Simulation summary

| crystal | symmetry | system | theory | remark | net spin moment [μB/atom] | measured |
|---|---|---|---|---|---|---|
| Ni | Fm-3m | (111) surface, 6.1 Å film | r2SCAN meta-GGA | doubtful | 0.86 | - |
| CrRuCuIn | P4mm | (110) surface, 9.1 Å film | DFT (PBEsol) | not the ground state; doubtful | 0.10 | - |
| Mn2SeSO8 | Amm2 | - | rSCAN | - | 0.83 | - |
| layered perovskite K$_2$MnF$_4$ (001) surface | - | 13.1 Å film | DFT-LDA | - | 0.71 | - |
| CoCu | C2/m | (100) surface, 12.1 Å film | r2SCAN meta-GGA | - | 0.89 | - |
| Sc2FeCoRh2 | C2/m | - | MS2 | - | 0.63 | - |
| Fe$_2$PtPd | Pmmm | - | vdW-DF | - | 1.62 | - |
| rhombohedral CrCl3 | R-3 | - | HSE06 hybrid DFT | - | 0.75 | saturation moment per atom 0.75 μB (rhombohedral low-temperature phase, in a saturating field, 2 K, magnetization) |
| L12 Fe$_3$Ni | - | - | rev-vdW-DF2 | - | 1.41 | - |
| CoAg | R-3m | (11-20) surface, 4.1 Å film | DFT (PBE) | - | 0.93 | - |
| Mn$_3$As$_2$ | C2/m | - | r2SCAN meta-GGA | - | 2.32 | saturation moment per atom 0.1938 μB (magnetometry) |
| Co$_2$B | - | (101) film, about 8 Å thick, with P for the outermost B | optB88-vdW | - | 0.62 | - |
| Fe$_4$Co (0001) surface | R$\bar{3}$m | 12.3 Å film | DFT (PBEsol) | - | 2.44 | - |
| Fe$_2$Co$_5$ (100) surface | C2/m | 11.8 Å film | r2SCAN meta-GGA | - | 2.15 | - |
| Li$_2$VAlO$_4$ | - | (100) film, about 10 Å thick (on the ordered crystal's own axes), with Co for the outermost V | HSE03 | - | 0.25 | - |
| NiFe (100) surface | Pmmn | 5.0 Å film | r2SCAN meta-GGA | - | 1.86 | - |